Ir2Nb2Ca [I4/mmm, No. 139]; r2SCAN meta-GGA; crystal density: 9.84 g cm⁻³; ΔE vs. competing phases: -8 meV atom⁻¹; cohesive energy Ec: 6.39 eV atom⁻¹; density of states at the Fermi level: 0.53 per eV per atom
AlCdSbTe [R3m, No. 160]; HSE06 with spin-orbit coupling; energy gap Eg from the HSE06 hybrid functional with spin–orbit interaction: 1.75 eV; energy separation between the VBM and the split-off band in HSE06: 0.817 eV; HSE06 spin splitting at the valence band maximum: 0.000 meV; coefficient of the k-linear term in the valence-band-edge spin splitting calculated with HSE06: 0.02 eV Å; Rashba character of the spin texture around the valence band maximum in HSE06: 0.00 %; HSE06 spin-splitting energy ΔE at the CBM: 0.000 meV
Ca3Al2O6 [I4/mmm], site: Ca1; an estimate of Ce³⁺'s light (PBEsol ΔSCF and a learned potential's force constants, scaled to measurement); estimated Ce³⁺ 5d→4f emission energy: 1.51 eV
AlGeTe [R-3m]; r²SCAN+rVV10; crystal density: 4.47 g cm⁻³; ΔE vs. competing phases: -27 meV atom⁻¹; cohesive energy Ec: 3.77 eV atom⁻¹